{"formula": "wurtzite GaN", "sg": "P63mc", "case": "+2% biaxial strain in the (11-20) plane", "xc": "AM05", "average volume per atom [Å³/atom]": 11.7, "lab value": "unstrained GaN (P63mc): volume 11.52 Å³/atom (diffraction)"}
{"formula": "Zr₃TiSe₂Te₆", "sg": "P2/m", "xc": "rVV10", "average volume per atom [Å³/atom]": 29.4}
{"formula": "InAl5P3Bi3", "sg": "P3m1", "xc": "DFT-r2SCAN", "average volume per atom [Å³/atom]": 26.7}
{"formula": "intermetallic Y₂Co₂Ga", "sg": "Immm", "xc": "MACE-MPA-0 (machine-learned potential)", "average volume per atom [Å³/atom]": 18.4}
{"formula": "intermetallic WTi₅", "sg": "R32", "xc": "DFT-PBEsol", "average volume per atom [Å³/atom]": 16.4}
{"formula": "intermetallic Ta₅W₄", "sg": "P-3m1", "xc": "DFT (LDA)", "average volume per atom [Å³/atom]": 16.2}
{"formula": "Bi₂Si₂O₇", "sg": "C2/m", "case": "at 3 GPa", "xc": "SevenNet-l3i5 (machine-learned potential)", "average volume per atom [Å³/atom]": 14.0}
{"formula": "Hg4Se2STe", "sg": "Pm", "xc": "DFT (LDA)", "average volume per atom [Å³/atom]": 28.4}